DFT results

cubic CaO₃V by DFT (PBEsol) (remark: without LO-TO splitting) => ω_max(Γ) 636 1/cm
O₆RuSnSr₂ [#123] by SevenNet-l3i5 (machine-learned potential) (remark: without LO-TO splitting) => ω_max(Γ) 737 1/cm
O₃SnTi [#38] by DFT (PBEsol) (remark: without LO-TO splitting) => ω_max(Γ) 621 1/cm [experimental value: O3SnTi (R-3): highest zone-centre phonon = 706 cm⁻¹ (powder, 300 K, Raman)]
Hg₅Se₄Te [#119] by DFT (LDA) (remark: without LO-TO splitting) => ω_max(Γ) 174 1/cm
PbHgSeTe [R3m] by PET-OMat-S (machine-learned potential) (remark: without LO-TO splitting) => ω_max(Γ) 134 1/cm
lonsdaleite (C) by DFT (PBE) (remark: without LO-TO splitting) => ω_max(Γ) 1296 1/cm [experimental value: C (diamond, Fd-3m): highest zone-centre phonon = 1332 cm⁻¹ (single crystal, Raman)]
Ge2SSe, sheet, +0.5% uniaxial strain in its plane, at right angles to a shortest lattice vector by DFT (PBEsol) (remark: without LO-TO splitting) => ω_max(Γ) 309 1/cm
PbSe [#63] by DFT (LDA) (remark: without LO-TO splitting) => ω_max(Γ) 144 1/cm
3C-CSi, +2.25% biaxial strain parallel to (110) by DFT (PBE) (remark: without LO-TO splitting) => ω_max(Γ) 761 1/cm [experimental value: unstrained CSi (3C (zinc blende), F-43m): highest zone-centre phonon = 797.5 cm⁻¹ (292 K, FTIR reflectance)]
Bi₂Mg₄O₉ [#165] by PET-MAD-S 1.6 (machine-learned potential) (remark: without LO-TO splitting) => ω_max(Γ) 651 1/cm
SnSi [F-43m], -1.5% biaxial strain in the (111) plane by DFT (PBEsol) (remark: without LO-TO splitting) => ω_max(Γ) 353 1/cm
Ni₃Pd [#12] by EAM (force field) (remark: without LO-TO splitting) => ω_max(Γ) 288 1/cm
I₂Mg [#166], -2.4% biaxial strain parallel to (0001) by PBE+D3(BJ) (remark: without LO-TO splitting) => ω_max(Γ) 283 1/cm
InScN2 [P3m1] by DFT (LDA) (remark: without LO-TO splitting) => ω_max(Γ) 631 1/cm
AlAs₂AuPb [#47] by PET-OMat-S (machine-learned potential) (remark: without LO-TO splitting) => ω_max(Γ) 266 1/cm
Hg₄STe₃ [#25] by SevenNet-l3i5 (machine-learned potential) (remark: without LO-TO splitting) => ω_max(Γ) 199 1/cm